Calculated properties

Calculations on trigonal ordered Hf$_{0.5}$Ti$_{0.5}$NbCN (P3m1, #156) ([11$\bar{2}$0] axis strained uniaxially by +2%) with DFT (LDA) yield a density of states within about 0.2 eV of the Fermi level of 0.222 states/eV per atom, an energy relative to the unstrained cell of 6.168 meV/atom and a uniaxial stress, positive in tension of 9.496 GPa.
With revPBE, we obtain for cubic Pt$_2$CoFe (F$\bar{4}$3m, #216) a density of states within about 0.2 eV of the Fermi level of 1.011 states/eV per atom, a mean Fermi velocity of 2.764 10⁵ m/s, a spin polarisation near the Fermi level of -51.24 % and a largest spin moment on one atom of 2.999 μB.
With DFT-PBEsol, we obtain for rhombohedral Hf$_2$CN (R$\bar{3}$m, #166) (+3% (11$\bar{2}$0) biaxial strain, out-of-plane dimension fixed) a density of states within about 0.2 eV of the Fermi level of 0.238 states/eV per atom, a mean Fermi velocity of 8.655 10⁵ m/s, an energy relative to the unstrained cell of 40.71 meV/atom and a mean in-plane stress, positive in tension of 17.39 GPa.
Calculations on tetragonal AlTiAs$_2$ (P$\bar{4}$m2, #115) with TPSS yield a density of states within about 0.2 eV of the Fermi level of 0.734 states/eV per atom, a mean Fermi velocity of 2.114 10⁵ m/s, a spin polarisation near the Fermi level of 88.66 % and a largest spin moment on one atom of 0.797 μB.
Calculations on orthorhombic ScB$_3$N$_4$ (Imm2, #44) (at the lattice parameters of AlB$_3$N$_4$) with rVV10 yield a density of states within about 0.2 eV of the Fermi level of 0.130 states/eV per atom.
With DFT-PBE, we obtain for hexagonal Zr$_3$P$_2$S$_3$ (P$\bar{6}$2m, #189) ([0001] axis strained uniaxially by -1%) a density of states within about 0.2 eV of the Fermi level of 0.193 states/eV per atom, an energy relative to the unstrained cell of 0.841 meV/atom and a uniaxial stress, positive in tension of -1.281 GPa.
With PW91, we obtain for cubic Fe$_3$Si (Pm$\bar{3}$n, #223) (at the lattice parameters of V$_3$Si) a density of states within about 0.2 eV of the Fermi level of 0.688 states/eV per atom, a spin polarisation near the Fermi level of -18.77 % and a largest spin moment on one atom of 2.385 μB. Experiment gives unstrained Fe3Si (Fm-3m) an ordered moment of 1.2 μB (for Fe).
With DFT-PBE, we obtain for orthorhombic SnMg$_3$Pt$_3$Sb (Pmm2, #25) a density of states within about 0.2 eV of the Fermi level of 0.335 states/eV per atom.